Computed values

Crystal	Space group	Case	experimental value	Theory	Remark	Result
CsCl-type ZnY	-	-	a = 3.577 Å (CsCl type, 298 K)	PBEsol	-	crystal density 5.875 g/cm3; mean NN distance 3.048 Å; unit-cell parameter a 3.520 Å; ⟨d⟩ from the Zn site to its 8 NNs 3.048 Å
Ba2ZrTiN4 (barium zirconium titanium nitride)	P4mm	-	-	MACE-MPA-0 (machine-learned potential)	-	heat of formation -1.30 eV atom⁻¹
Hf-Pt-Zn compound HfPtZn	P-62m	-	-	HSE06	-	heat of formation -0.91 eV atom⁻¹
BaLaF5	C2/c	-	-	r2SCAN	-	unit-cell parameter a 4.532 Å; unit-cell edge length b 16.77 Å; c 6.095 Å; crystal density 5.330 g/cm3; mean NN distance 2.458 Å; β (conventional cell) 92.69 °
Mn-Sn compound Mn3Sn	Fm-3m	-	-	r2SCAN	not the ground state	heat of formation 0.08 eV atom⁻¹
Hf3TiO8	C2/m	-2.4% biaxial strain in the (001) plane	-	r2SCAN	-	strain energy 14.07 meV/atom; direction-averaged in-plane stress σ_ip (positive for tension) -7.824 GPa
NaGdSe2 (sodium gadolinium selenide)	R-3m	-2.4% biaxial strain in the (0001) plane, other dimensions held	-	r2SCAN	without LO-TO splitting	highest-frequency Γ mode without LO–TO splitting 197 cm⁻¹
Mo-Pt compound MoPt2	Fd-3m	-	MoPt2 (Immm): volume 14.77 Å³/atom (diffraction)	WC	-	mean atomic volume 15.9 Å^3/atom
NiAs-type CrSe	P63/mmc	-	-	LDA (VWN)	not the ground state	net magnetic moment μ 1.88 μB/atom
Cr3MnSn2	P4mm	-	-	rSCAN	-	DOS within ~0.2 eV of E_F 0.953 states/eV per atom
rhombohedral Bi	R-3m	-	volume 35.07 Å³/atom (78 K, diffraction)	PET-OMat-S (machine-learned potential)	-	mean atomic volume 36.7 Å^3/atom
Mg-Sc-Cu compound MgScCu	I4mm	-	-	r2SCAN+rVV10	-	heat of formation -0.12 eV atom⁻¹
rocksalt MgSe	-	-0.75% uniaxial strain along [111]	-	PET-MAD-S 1.6 (machine-learned potential)	-	strain energy 0.446 meV/atom; axial stress under uniaxial loading (tensile positive) -0.909 GPa
SnHgS2 (tin mercury sulfide)	P3m1	-	-	HSE06	doubtful: it relaxed to a cell whose proportions differ from the given one's by over 8%	calculated VBM–CBM gap 0.64 eV
RuTaO4 (ruthenium tantalum oxide)	I4_1md	-	-	HSE06	-	C44 101.2 GPa; highest spin magnetic moment among all atomic sites 0.700 μB; Poisson's ratio (Voigt–Reuss–Hill average) 0.325; longitudinal wave speed c_L in a polycrystal 6.783 km s⁻¹; S-wave velocity of the polycrystalline material 3.453 km s⁻¹; θ_D from the mean sound velocity 515.0 K
Ta2GeB	P6_3/mmc	-	-	PBEsol	-	C33 334.4 GPa; C44 187.7 GPa; Poisson's ratio (Voigt–Reuss–Hill average) 0.316; longitudinal wave speed c_L in a polycrystal 5.027 km s⁻¹; S-wave velocity of the polycrystalline material 2.606 km s⁻¹; θ_D from the mean sound velocity 356.5 K
ZnTeO4	P2/c	+1.2% biaxial strain in the (010) plane	-	r2SCAN	-	lowest optical-branch frequency at the BZ center (negative for an imaginary mode) 113.8 cm⁻¹
TaNi2P2 (tantalum nickel phosphide)	P-3m1	-	-	WC	-	heat of formation -0.68 eV atom⁻¹
AlBNP	Pmm2	-	-	r2SCAN	-	DOS within ~0.2 eV of E_F 0.150 states/eV per atom; mean Fermi velocity ⟨v_F⟩ 8.880 10⁵ m/s
Ga5AlSb6 (gallium aluminum antimonide)	P31m	-	-	r2SCAN+SOC	-	calculated VBM–CBM gap 0.23 eV
PbRuTeO6	P312	-	-	PBEsol	-	C44 41.09 GPa; highest spin magnetic moment among all atomic sites 1.181 μB; Poisson's ratio (Voigt–Reuss–Hill average) 0.307; longitudinal wave speed c_L in a polycrystal 4.795 km s⁻¹; S-wave velocity of the polycrystalline material 2.530 km s⁻¹; θ_D from the mean sound velocity 348.2 K
SrMg2PAs	P3m1	-	-	PBEsol	-	θ_D from the mean sound velocity 391.8 K
Ba-Ti-Ir-In compound BaTiIrIn	F-43m	-	-	PBEsol	-	lowest optical-branch frequency at the BZ center (negative for an imaginary mode) 70.79 cm⁻¹
CuSiS3	Pmma	-	-	HSE06+D3(BJ)	-	mean atomic volume 19.5 Å^3/atom